{"compound": "Al3P2As", "space_group": "P3m1", "system": "+1% uniaxial strain along [0001]", "method": "HSE06@PBE", "calculated bandgap energy [eV]": 2.26}
{"compound": "tetragonal ordered Hf0.25Zr0.75O2", "space_group": "P-4m2", "system": "-0.75% isotropic strain within the (001) plane", "method": "DFT (PBE)", "relative change in the (001) interplanar spacing [%]": 0.328}
{"compound": "GeSi3", "space_group": "R3m", "system": "+1.5% biaxial strain in the (0001) plane", "measured": "Si0.75Ge0.25 (diamond-type random alloy, Fd-3m): highest zone-centre phonon = 502 cm⁻¹ (film, 300 K, Raman scattering)", "method": "SevenNet-l3i5 (machine-learned potential)", "remark": "without LO-TO splitting", "ω_max(Γ) [cm^-1]": 428}
{"compound": "monoclinic ordered WGe0.5Si1.5", "space_group": "Cm", "system": "-2.4% isotropic strain within the (001) plane", "method": "DFT (PBE)", "unit-cell edge length a [angstrom]": 8.406, "lattice constant b [angstrom]": 3.181, "cell parameter along the c axis [angstrom]": 6.578, "density [g/cm³]": 10.65, "mean nearest-neighbor separation [angstrom]": 2.589, "minimum distance from Ge to its nearest neighbors [angstrom]": 2.598}